Simulation summary

* cubic Ti3GeO [Pm-3m]: TM net spin moment 0.4 Bohr magnetons per atom
* Fe2Pt3Pd7 [C2/m], +1.8% shear strain between [010] and [100]: vdW-DF-cx net spin moment 0.7 Bohr magnetons per atom
* rhombohedral HfCuO3 [R-3]: PBEsol net spin moment 0.2 Bohr magnetons per atom
* rhombohedral Al2Co2Ti [R3m], -3% uniaxial strain along [0001]: PBEsol net spin moment 0.2 Bohr magnetons per atom
* orthorhombic Co3Ge [Cmcm], spins alternating (001) planes: PBEsol net spin moment 0.0 Bohr magnetons per atom
* rhombohedral SnIn2FeO6 [R-3], spins ferromagnetic: PBEsol+U net spin moment 0.4 Bohr magnetons per atom
* tetragonal Fe2CoMn [P4/mmm], -0.75% uniaxial strain along [001]: rSCAN net spin moment 2.0 Bohr magnetons per atom
* orthorhombic Al4CuMn3 [Pmmm], +2.4% biaxial strain in the (001) plane, other dimensions held: BLYP net spin moment 0.8 Bohr magnetons per atom
* Sc3FeS6 [R-3]: optB88-vdW net spin moment 0.3 Bohr magnetons per atom
* hexagonal Cr3ZnCdO8 [P63mc]: r²SCAN net spin moment 0.5 Bohr magnetons per atom
* orthorhombic Pd6FeMn2 [Fmmm], +1.5% shear strain between [100] and [010]: r²SCAN (remark: not the ground state) net spin moment 1.5 Bohr magnetons per atom
* CeCuPb [P63/mmc]: r²SCAN (remark: doubtful: it relaxed to a cell whose proportions differ from the given one's by over 8%) net spin moment 0.4 Bohr magnetons per atom
* orthorhombic CoTiSr4O8 [Cmmm]: PBEsol net spin moment 0.1 Bohr magnetons per atom
* hexagonal CoLa [P63/mmc], -1% biaxial strain in the (0001) plane: r²SCAN (remark: doubtful) net spin moment 0.3 Bohr magnetons per atom
* trigonal IrRuMoO6 [P-3m1], at 6 GPa: rMS-RPBEl (remark: doubtful: the run may have ended in a false, metastable or unconverged electronic or spin state) net spin moment 0.0 Bohr magnetons per atom
* orthorhombic NiIrFeNb [Pmmm], -1.5% biaxial strain in the (001) plane: SCAN+rVV10 net spin moment 0.4 Bohr magnetons per atom
* orthorhombic Co3Ir3WTa [Amm2], at 20 GPa: HSE06 net spin moment 0.4 Bohr magnetons per atom
* tetragonal Ga2AuAgCe [P4/nmm]: PBEsol+SOC net spin moment 0.1 Bohr magnetons per atom
* tetragonal Co8Ru [I4/mmm]: LDA net spin moment 1.2 Bohr magnetons per atom
* orthorhombic MnNF [Pmn21], at 4 GPa: PBEsol (remark: doubtful: it relaxed to a cell whose proportions differ from the given one's by over 8%) net spin moment 0.0 Bohr magnetons per atom
* RbCoF3 [P4/mmm], on the lattice of KCoF3: HSE06 net spin moment 0.0 Bohr magnetons per atom
* cubic ZnCoPtTa [F-43m]: r²SCAN (remark: not the ground state) net spin moment 0.5 Bohr magnetons per atom
* D019 GaFe3, +2% uniaxial strain along [0001]: PBEsol+SOC net spin moment 1.6 Bohr magnetons per atom
* tetragonal UAsTe [I4/mmm]: LDA (VWN) net spin moment 0.6 Bohr magnetons per atom; vs lab value: saturation moment per atom 0.43 μB (magnetization)
* orthorhombic IrFeCaGe2 [F222], I-4m2 order: HSE06 net spin moment 0.6 Bohr magnetons per atom
* monoclinic MnSn2Se3S3 [Cm], +0.5% biaxial strain in the (001) plane: LDA net spin moment 0.3 Bohr magnetons per atom
* monoclinic OsS2Br12 [C2/m]: LDA net spin moment 0.1 Bohr magnetons per atom
* DyNiSb [F-43m]: r²SCAN net spin moment 1.7 Bohr magnetons per atom
* USbBi [P4/nmm], +1.2% biaxial strain in the (001) plane: LDA net spin moment 0.0 Bohr magnetons per atom
* monoclinic NbFeO4 [P2/c], +2% biaxial strain in the (001) plane: LDA+U net spin moment 0.8 Bohr magnetons per atom
* tetragonal Al8Fe4La [I4/mmm]: PBEsol+SOC net spin moment 0.4 Bohr magnetons per atom
* tetragonal OsCoCa2O6 [I4/m]: AM05 net spin moment 0.4 Bohr magnetons per atom; vs lab value: OsCoCa2O6 (P21/c): saturation moment per atom 0.177 μB (powder, 5 K, SQUID hysteresis loop to 5 T)